crystal & space group & system & experiment & functional & remark & result \\
\hline
Cs$_{2}$ZrSe$_{3}$ & Cmcm, #63 & $\mathrm{Hf_{Zr}}$ defect, 1 in 4 & - & HSE06 & - & unit cell dimension a 13.37 Å; b-axis lattice constant 9.563 Å; lattice parameter c 7.170 Å; average bond length at the dopant site (5 nearest neighbors) 2.609 Å; relative change in mean atomic volume -0.139 % \\
RuPdGa$_{2}$ & P4/mmm, #123 & - & - & r2SCAN & - & unit cell dimension a 3.057 Å; lattice parameter c 5.958 Å; density 10.34 g/cc; average nearest-neighbor distance 2.602 Å; minimum interatomic distance 2.577 Å \\
AgNCO & R$\bar{3}$, #148 & $\mathrm{Ga_{Ag}}$ defect, 1 in 6 & - & HSE06 & - & unit cell dimension a 16.83 Å; lattice parameter c 5.783 Å; average bond length at the dopant site (2 nearest neighbors) 2.252 Å; relative change in mean atomic volume 8.506 % \\
UAgCu$_{4}$ & F$\bar{4}$3m, #216 & $\mathrm{Ta_{U}}$ defect, 1 in 4 & - & PBEsol & not the ground state & unit cell dimension a 6.975 Å; average bond length at the dopant site (16 nearest neighbors) 2.866 Å; relative change in mean atomic volume -2.490 % \\
Li2US3 & C2/m & - & - & PBEsol & - & unit cell dimension a 6.565 Å; b-axis lattice constant 11.35 Å; lattice parameter c 6.423 Å \\
InAl$_{4}$PAs$_{4}$ & Cm, #8 & $\mathrm{Si_{P}}$ defect, 1 in 5 & - & r2SCAN & - & unit cell dimension a 13.44 Å; b-axis lattice constant 4.043 Å; lattice parameter c 9.929 Å; average bond length at the dopant site (4 nearest neighbors) 2.460 Å; relative change in mean atomic volume 0.506 % \\
Ge$_{2}$BiSb$_{3}$Te$_{8}$ & Pm, #6 & - & - & r2SCAN+rVV10 & - & unit cell dimension a 7.391 Å; b-axis lattice constant 4.265 Å; lattice parameter c 14.27 Å; density 6.525 g/cc; average nearest-neighbor distance 2.957 Å; ∠(a, c) of the conventional cell 99.96 ° \\
Ta3Pd2 & I4/mmm & - & - & r2SCAN & - & unit cell dimension a 3.285 Å; lattice parameter c 15.47 Å \\
GaAlPAs & Pmm2 & Hg substituting for Al, 1 in 8 & - & r2SCAN & - & unit cell dimension a 3.941 Å; b-axis lattice constant 3.958 Å; lattice parameter c 5.591 Å; average bond length at the dopant site (4 nearest neighbors) 2.552 Å; relative change in mean atomic volume 1.193 % \\
IrS$_{2}$O$_{8}$ & C2/m, #12 & $\mathrm{Cl_{O}}$ defect (site 1 of 3), 1 in 24 & - & r2SCAN+D3(BJ) & doubtful & unit cell dimension a 8.595 Å \\
Sc$_{8}$In$_{2}$Ga$_{2}$ON$_{11}$ & Cm, #8 & - & - & r2SCAN & - & unit cell dimension a 11.03 Å; b-axis lattice constant 6.324 Å; lattice parameter c 9.450 Å \\
Y$_{3}$Sc$_{2}$InN$_{6}$ & Cm, #8 & - & - & r2SCAN & - & unit cell dimension a 17.26 Å; b-axis lattice constant 3.351 Å; lattice parameter c 5.824 Å \\
Sr2NiCuP2 & P-6m2 & - & - & r2SCAN & - & unit cell dimension a 3.990 Å; lattice parameter c 8.813 Å \\
Ca3Co2O6 & R-3c & Pt substituting for Co (site 1 of 2), 1 in 8 & - & r2SCAN & - & unit cell dimension a 9.020 Å; lattice parameter c 10.54 Å; average bond length at the dopant site (6 nearest neighbors) 2.072 Å; relative change in mean atomic volume 1.232 % \\
La$_{3}$Bi$_{2}$Te & Immm, #71 & - & - & r2SCAN & - & unit cell dimension a 4.677 Å; b-axis lattice constant 6.604 Å; lattice parameter c 14.01 Å \\
FeIr$_{2}$ & P2$_{1}$/m, #11 & - & - & PBEsol & - & unit cell dimension a 3.697 Å; b-axis lattice constant 3.775 Å; lattice parameter c 5.927 Å \\
Hf$_{5}$VC$_{2}$N$_{4}$ & P3m1, #156 & - & - & r2SCAN & - & unit cell dimension a 3.189 Å; lattice parameter c 15.51 Å \\
ZnBi$_{2}$O$_{4}$ & C2/m, #12 & $\mathrm{Ge_{Bi}}$ defect, 1 in 8 & - & r2SCAN & - & unit cell dimension a 10.30 Å; b-axis lattice constant 3.384 Å; lattice parameter c 6.649 Å; average bond length at the dopant site (3 nearest neighbors) 1.823 Å; relative change in mean atomic volume -0.752 % \\
Ti$_{3}$IrRhIn$_{3}$ & P$\bar{6}$, #174 & - & - & r2SCAN & - & unit cell dimension a 7.317 Å; lattice parameter c 3.040 Å \\
GeSi$_{2}$N$_{4}$ & P2$_{1}$/m, #11 & $\mathrm{Ga_{Si}}$ defect (site 2 of 2), 12.5% Ga & - & r2SCAN & - & unit cell dimension a 7.811 Å; b-axis lattice constant 2.981 Å; lattice parameter c 7.847 Å; average bond length at the dopant site (4 nearest neighbors) 1.880 Å; relative change in mean atomic volume 2.407 % \\
α-quartz SiO$_{2}$ & P3$_{1}$21, #152 & - & a = 4.91, c = 5.4 Å (low quartz (trigonal), low-temperature form, called beta in source) & PBEsol & - & unit cell dimension a 4.958 Å; lattice parameter c 5.453 Å \\
KNaSr2Br6 & R3 & - & - & PBEsol & - & unit cell dimension a 7.761 Å; lattice parameter c 20.42 Å; density 3.351 g/cc; average nearest-neighbor distance 3.014 Å; mean interatomic distance between strontium and its 6 nearest neighbouring atoms 3.028 Å \\
CoVO$_{4}$ & C2/m, #12 & $\mathrm{Hf_{V}}$ defect, 1 in 6 & - & r2SCAN & - & unit cell dimension a 11.72 Å; b-axis lattice constant 3.695 Å; lattice parameter c 6.303 Å; average bond length at the dopant site (2 nearest neighbors) 1.904 Å; relative change in mean atomic volume 2.711 % \\
monoclinic AlNbO$_{4}$ & - & - & a = 12.156, b = 3.735, c = 6.489 Å (X-ray powder diffraction, on the paper's own axes) & r2SCAN & - & unit cell dimension a 12.13 Å; b-axis lattice constant 3.764 Å; lattice parameter c 6.481 Å \\